compound & symmetry & case & theory & remark & result & observed \\
\hline
InSnSb & P3m1 & - & GGA-PBEsol & - & volume 28.1 Å³/atom & - \\
Co$_{15}$Fe$_{16}$Re & Fm-3m, #225 & - & PBEsol+DMFT & - & largest paramagnetic-state d-shell local moment at long times 2.400 Bohr magnetons; max. d-shell μ$_{inst}$ 2.676 Bohr magnetons & - \\
wurtzite-stannite Cu2ZnGeS4 & Pmn21 & Sn substituting for Ge, 1 in 4 & r²SCAN+D3(BJ) & - & energy of substitution 0.03 eV & - \\
BaBi2O4 & C2/m & sheet, 2 layers & r²SCAN+D3(BJ) & - & ionization potential (IP) 4.87 eV & - \\
As$_4$Bi$_3$SbSc$_4$Y$_4$ & R3m, #160 & - & r²SCAN+SOC & doubtful: it includes the strain energy of another functional's geometry & enthalpy of formation -1.36 eV per atom & - \\
yttrium selenide fluoride (YSeF) & P6$_3$/mmc, #194 & (11-20) facet, 3.9 Å thick layer & vdW-DF2 & doubtful: it includes the strain energy of another functional's geometry & surface energy σ 0.33 J/m^2 & - \\
CaCoF$_4$ (001) surface & I4$_1$/a, #88 & 5.5 Å thick layer & r²SCAN+rVV10 & - & largest single-site spin moment (m$_{max}$) 2.597 Bohr magnetons & - \\
Mg$_2$S$_3$Te$_2$Zn$_3$ & R3m, #160 & - & PET-OMAD-S (machine-learned potential) & - & C44 1.75 GPa; Poisson's ratio ν$_H$ in the Hill approximation 0.417; longitudinal wave velocity of the polycrystalline aggregate 4.035 km s⁻¹; transverse sound velocity v$_t$ of the polycrystalline aggregate 1.520 km s⁻¹; θ$_D$ from the mean sound velocity 177.9 K & - \\
AsBe$_8$P$_5$Rb$_2$ & P2/m, #10 & - & r²SCAN & - & enthalpy of formation -0.38 eV per atom & - \\
MgSc2MnO6 & R-3 & - & GGA-PBEsol & without LO-TO splitting & highest Γ-point phonon frequency 689 1/cm & - \\
CoHf$_2$Ir$_2$NiZr$_2$ & P-4m2, #115 & - & r²SCAN & - & magnetic moment per atom 0.24 μB per atom & - \\
HfS$_4$Sn & C2/c, #15 & isolated sheet, 2-layer-thick film & HLE17 & doubtful & hole effective mass (harmonic mean over directions) 0.807 m₀ & - \\
PdPtSeTe$_3$ & P3m1, #156 & isolated sheet, 2-layer-thick film & DFT-LDA & - & DOS within ~0.2 eV of E$_F$ 0.468 states/eV per atom & - \\
LiSr4Fe3O12 & Im-3m & neutral O interstitial, 40-atom cell, from the pure elements & r²SCAN & - & E$_f$ 1.30 eV & - \\
C$_2$Ga$_2$MnMo$_3$ (11-20) surface & P3m1, #156 & 4.5 Å thick layer & PBEsol+DMFT & - & largest paramagnetic-state d-shell local moment at long times 3.393 Bohr magnetons; max. d-shell μ$_{inst}$ 3.585 Bohr magnetons & - \\
CdO$_3$Zn$_2$ & I-4m2, #119 & - & HSE & - & theoretical largest energy gap near the Fermi level 1.696 eV; theoretical electronic gap between occupied and empty levels 1.696 eV & - \\
Au$_3$Hf$_2$Pd & P4mm, #99 & - & MACE-MPA-0 (machine-learned potential) & - & frequency of the lowest Γ-point optical mode (negative values denote imaginary frequencies) 68.69 1/cm & - \\
fluorite-type platinum dialuminide & Fm-3m, #225 & Mg dopant on an Al site, on 1 of 16 sublattice sites & optPBE-vdW & - & DOS within ~0.4 eV of E$_F$ 0.388 states/eV per atom & - \\
InZr$_2$ & P6$_3$/mmc, #194 & - & GGA-PBEsol & - & bulk modulus K 108 GPa & - \\
ZrPd5In4 & P4/mmm & - & HSE & doubtful: it includes the strain energy of another functional's geometry & enthalpy of formation -0.73 eV per atom & - \\
Bi$_2$CsNiRb & Cmcm, #63 & - & r²SCAN & - & volume 37.7 Å³/atom & - \\
kotulskite (PdTe) & P63/mmc & - & r²SCAN+rVV10 & - & DOS within ~0.2 eV of E$_F$ 0.502 states/eV per atom; Fermi velocity averaged over the Fermi surface 5.929 10⁵ m/s & - \\
In$_2$TiZn & P4/mmm, #123 & Li dopant on a Zn site, on 1 of 8 sublattice sites & r²SCAN & - & unit-cell parameter a 4.249 Å; unit cell dimension c 4.114 Å; average of the 12 shortest interatomic distances from the doping site 2.971 Å; change in average atomic volume 0.128 % & - \\
zircon-type scandium orthovanadate & - & Ga dopant on a vanadium site, on 1 of 8 sublattice sites & HSE & - & theoretical largest energy gap near the Fermi level 2.873 eV; theoretical electronic gap between occupied and empty levels 0.400 eV; total spin magnetic moment of the cell 2 Bohr magnetons; largest single-site spin moment (m$_{max}$) 0.388 Bohr magnetons & undoped ScVO4 (I41/amd): optical gap 3.49 eV (77 K, lowest band of the luminescence excitation spectrum) \\
pyrite platinum dinitride (001) surface & - & 12.0 Å thick layer & r²SCAN & - & mean nearest-neighbour (NN) spacing 1.590 Å; film thickness measured between the outermost atomic centers 10.55 Å; shortest interatomic distance d$_{min}$ 1.317 Å & - \\
NiAs-type niobium(II) sulfide & - & Cl dopant on a S site, on 1 of 18 sublattice sites & HSE & - & energy of substitution 2.07 eV & - \\
LiCN4H2O & P-1 & sheet, 1 layer & MACE-MPA-0+D3(BJ) (machine-learned potential) & - & enthalpy of formation -0.49 eV per atom & - \\
Y2ZrAs3 & I4/mmm & - & GGA-PBEsol & - & bulk modulus K 97 GPa & - \\
CoZr$_4$ & Ibam, #72 & - & DFT-LDA & doubtful: it includes the strain energy of another functional's geometry & enthalpy of formation -0.08 eV per atom & - \\
AuGa$_4$Y$_2$Zn$_3$ & P-4m2, #115 & neutral Ga monovacancy (site 3 of 3), 30-atom supercell, elemental reference states & PET-OMat-S (machine-learned potential) & - & E$_f$ 0.85 eV & - \\
Mn4VFeGe2N2 & I422 & - & PET-OMat-S (machine-learned potential) & - & volume 11.1 Å³/atom & - \\
RuAgO3 & Pmmm & neutral Ru vacancy, 30-atom cell & r²SCAN & - & mean radial shift ⟨Δr⟩ of the defect's first neighbours (negative if inward) 0.331 Å; maximum atomic displacement in the host lattice 0.613 Å & - \\